Computed values

Task: estimate the rev-vdW-DF2 result for the surface reaction Al(N(CH3)2)3Cl(ads) → Al(N(CH3)2)2Cl(ads) + N(CH3)2(ads) on RuAl(110) with mixed Al/Ru termination (remark: this method puts whole depositions too far uphill).
Answer: ΔE_r (each adsorbed species calculated separately) -0.45 eV

Task: estimate the PBEsol on r2SCAN geometries result for vanadium impurity atoms dissolved in cubic ruthenium monosilicide (Pm-3m) (chemical potentials bounded by the elemental phases or spontaneous vacancy formation, competing compounds not considered) (remark: not checked against measurements; the lone guest isn't fully relaxed; this route is in doubt).
Answer: equilibrium E_a for interstitial diffusion from the ground-state site, Ru-rich 7.20 eV and equilibrium E_a for interstitial diffusion from the ground-state site, Si-rich 7.53 eV

Task: estimate the PBEsol on rescaled r2SCAN geometries result for chlorine trapped by the niobium vacancy in tetragonal niobium trialuminide (I4/mmm) (chlorine absorbed from gaseous Cl2 at a site bordered by 8 Al, counting the cost of creating the vacancy by moving one Nb to its elemental phase) (remark: not checked against measurements).
Answer: solution energy without ZPE correction 2.62 eV and ZPE-corrected solution energy (ZPE from r2SCAN) 2.64 eV

Q: What does ωB97X-D3(BJ) give for the pre-reaction complex of the gas-phase protolysis Ta(NH2)F4 + NH3 → Ta(NH2)2F3 + HF (singlet state)?
A: The Ta-F bond length (bond that breaks during the reaction) is 1.91 Å, the Ta-F Mayer bond order (bond broken by the reaction) is 0.97, the H-N bond length (bond that breaks during the reaction) is 1.02 Å, the H-N Mayer bond order (bond broken by the reaction) is 0.97, the Ta–N distance (bond formed in the reaction) is 2.37 Å and the Ta-N Mayer bond order (bond formed by the reaction) is 0.37.

Q: What does HSE06 give for La_Hf-Zr_Hf in monoclinic hafnium dioxide (P2_1/c) (charge 0, spin 1/2, about C1 symmetry, nucleus: Hf with 7 O at 2.02 to 2.46 Å, 2.04 Å from the atom with the most spin) (remark: the isotropic part lacks core polarization)?
A: The smallest-magnitude principal value of the ¹⁷⁷Hf hyperfine tensor is -21.2 MHz, the intermediate-magnitude principal value of the ¹⁷⁷Hf hyperfine tensor is -22.2 MHz and the ¹⁷⁷Hf principal hyperfine coupling constant (largest in magnitude) is -24.6 MHz.

Q: What does rev-vdW-DF2 give for CH3CH2I(ads) → C2H5(ads) + I(ads) on Mo(110) at a Br precoverage of 5.3 nm⁻² (simulation cell of 1.12 nm² in the surface plane) (remark: not checked against measurements; the layer rearranges into a higher form than its reference, and a lower one may exist)?
A: The ΔE_r (each adsorbed species calculated separately) is -1.27 eV.

Q: What does RPBE//rev-vdW-DF2 give for Ti(CH3)Cl3* dissociation to Ti(CH3)Cl2* + Cl* on the (110) face of Al-terminated Al3Ti carrying 3.6 CH3CH(CH2)CH3 per nm² (simulation cell of 1.4 nm² in the surface plane) (remark: the barrier may be too high, as the path starts above the reactants' lowest state; DFT didn't follow the whole path)?
A: The E_a,app (from the gas-phase reactant) is 2.52 eV.

Experiment gives MoCo2B4 (Immm) a = 3.013, b = 3.072, c = 12.524 Å (single crystal, 293 K, single-crystal X-ray diffraction, on the paper's own axes).
Q: What does PBEsol give for orthorhombic MoCo2B4 (Immm)?
A: The unit-cell parameter a is 3.0055 Å, the b-axis length is 3.0304 Å and the unit-cell parameter c is 12.3468 Å.

Q: What does HSE06 on r2SCAN geometries give for a Zn atom (bonded to 4 O; 3.93 Å from the defect) at interstitial H (charge -1; as H on metal; nearest metals Zn at 1.7 Å, Zn at 1.7 Å, Zn at 2.9 Å, Zn at 3.1 Å and Zn at 3.2 Å) in amorphous In-Zn oxide (In:Zn = 1:5) (remark: such values missed their lab check; a learned potential made the glass; usually not the lowest form at this charge)?
A: The C_Q (e²qQ/h) of ⁶⁷Zn is 19.3 MHz.

Q: What does RPBE//rev-vdW-DF2 give for the decomposition of surface-bound CH3CHCHCH2 to surface-bound CH2CHCHCH2 and hydrogen adatom on Rh(100)?
A: The activation energy from the adsorbed reactant is 0.46 eV.

Task: estimate the optB88-vdW//rev-vdW-DF2 result for CH3O-precovered (3.9 nm⁻²), Si-terminated NbSi2(10-12) with adsorbed SiHCl3 (simulation cell of 1.53 nm² in the surface plane) (remark: the same calculation in rev-vdW-DF2 missed its lab check on clean surfaces; it may split as it lands).
Answer: adsorption energy (negative values indicate binding) -0.68 eV

Task: estimate the HSE06 on r2SCAN geometries result for a Ga atom (bonded to 4 O at 1.81 to 1.86 Å) in amorphous indium gallium oxide with an atomic In:Ga ratio of 1:1 (non-defective cell, melt-quench realization 8) (remark: such values missed their lab check; a learned potential made the glass).
Answer: ⁷¹Ga QCC (C_Q) 16.9 MHz

Task: estimate the PBEsol at r2SCAN's lattice result for Fe_Ga-Li_Ga in wurtzite gallium(III) nitride (P6_3mc) (charge -2, Cs symmetry, local vibrational mode: the highest of 9, mostly of atoms other than the defect's Li) (remark: may lie within the host's longitudinal optical band).
Answer: harmonic frequency 733 1/cm

Task: estimate the PBEsol on r2SCAN geometries result for Cd migration by the vacancy mechanism in Ni2Si (Pnma) (on Ni's site, paired with a vacancy of Ni, axes b < a < c, rich limits set by the pure elements or spontaneous vacancies, ignoring other compounds) (remark: the same calculation in r2SCAN missed its lab check; diffusion in real samples may be far faster).
Answer: activation energy for diffusion including vacancy formation in the nickel-rich limit 2.37 eV and activation energy for diffusion including vacancy formation in the silicon-rich limit 1.43 eV

Task: estimate the PBEsol on r2SCAN+rVV10 geometries result for perovskite CaTiO3 with 2 Na for Ca and 1 O vacancy in 8 formula units (lowest arrangement found, stress-free, space group P1, pseudocubic axes a ≤ b ≤ c) (remark: not checked against measurements).
Answer: a-axis Born effective charge averaged over the Na atoms 1.10 e, bb component of the Born effective charge tensor averaged over Na sites 1.05 e, avg. Na Born effective charge (BEC, cc component) 1.13 e, a-axis Born effective charge averaged over the Ca atoms 2.39 e, bb component of the Born effective charge tensor averaged over Ca sites 2.42 e and avg. Ca Born effective charge (BEC, cc component) 2.50 e

Q: What does HISS give for interstitial C near the a-Al2O3/a-InGaZn4O7 interface (2.0 Å from interface 2 in the amorphous Al2O3 layer, with 1 Al and 2 O nearest neighbors at charge +2 versus 2 Al and 1 O at charge 0) (remark: one site in one model; one charge is only metastable; includes a wider rearrangement of the stack; not converged with the cell's size; the same calculation in HSE06 missed its lab check)?
A: The (+2/+1) charge transition level above the VBM of amorphous InGaZn4O7 is 4.81 eV and the (+2/0) charge transition level above the VBM of amorphous InGaZn4O7 is 4.00 eV.